With PBEsol, we obtain for hexagonal CdHOBr (P63mc) (+4.5% (0001) biaxial strain) a calculated minimum direct band gap of 1.643 eV.

With PET-OMAD-S (machine-learned potential), we obtain for monoclinic Ta2VCN2 (Pm) an incompressibility of 278 GPa.

Calculations on orthorhombic Nb2TiMo3 (Cmm2) with HSE06 (remark: doubtful: it includes the strain energy of another functional's geometry) yield an enthalpy of formation of -0.01 eV atom⁻¹.

With PBEsol, we obtain for orthorhombic Pb2SeTe (Pmmn) an enthalpy of formation of -0.41 eV atom⁻¹.

Calculations on cubic CrAu3 (Pm-3m) with PET-OMat-S (machine-learned potential) yield an enthalpy of formation of 0.04 eV atom⁻¹.

Calculations on chalcopyrite AgAlS2 (+1.2% (110) biaxial strain) with PBEsol yield a total energy per atom referenced to zero strain of 2.041 meV per atom and a mean in-plane stress σ_∥ (positive = tensile) of 1.336 GPa.

With HSE06, we obtain for cubic Ba2ScBiO6 (Fm-3m) (remark: doubtful) an electron effective mass of 0.53 m_e.

Calculations on Ta2IrPtCu2Al2 (P-4m2) (on the lattice of Zr2IrPtCu2Al2) with HISS yield a calculated band-gap energy of 0.00 eV.

Calculations on monoclinic Na2LiO3 (Cm) with r2SCAN yield a calculated density of 2.236 g/cm3, an average distance from each atom to its closest neighbor of 1.823 Å, a length of lattice vector a of 5.971 Å, a b-axis lattice constant of 10.95 Å, a unit-cell parameter c of 4.943 Å and a cell angle beta (conventional cell) of 111.9 deg.

Calculations on bismuthinite (Bi2S3) (+1.5% (100) biaxial strain) with r2SCAN+D3(BJ) yield a wavenumber of the lowest-lying optical phonon at the Brillouin zone centre (negative if imaginary) of 16.49 1/cm.

Calculations on tetragonal NbIrCo2 (P4/mmm) with HSEsol yield an incompressibility of 311 GPa.

In experiments on SiO2 (P41212), the refractive index is 1.487 (low-cristobalite, at 589 nm, 298 K, synthetic, mean index, white light, immersion). In experiments on SiO2 (α-quartz, P3121), the exciton binding energy is 0.6 eV (single crystal, approximate, absorption edge minus first exciton peak). Calculations on alpha-cristobalite SiO2 (P41212) with HSE06+BSE yield a binding energy of the first direct exciton of 1.236 eV and a n(589 nm) with excitonic effects of 1.543.

Calculations on cubic ScIr2Ga (Fm-3m) (+2% (110) biaxial strain) with r2SCAN yield a wavenumber of the lowest-lying optical phonon at the Brillouin zone centre (negative if imaginary) of 142.9 1/cm.

With r2SCAN, we obtain for trigonal Al3As2Sb (P3m1) a length of lattice vector a of 4.121 Å, a unit-cell parameter c of 20.40 Å, a calculated density of 3.902 g/cm3, an average distance from each atom to its closest neighbor of 2.505 Å, a shortest Sb–neighbor distance in the first coordination shell of 2.593 Å and a first-shell Sb bond distance (max.) of 2.671 Å.

With HSE06, we obtain for rhombohedral Ti2Nb2Ru (R-3m) a Debye temperature from elastic constants of 363.2 K.

Experiment gives MgSiN2 (wurtzite-derived orthorhombic, Pna21) a highest zone-centre phonon of 1026 cm⁻¹ (powder, Raman). With r2SCAN, we obtain for chalcopyrite MgSiN2 (I-42d) (remark: without LO-TO splitting) a highest optical phonon frequency at Γ of 887 1/cm.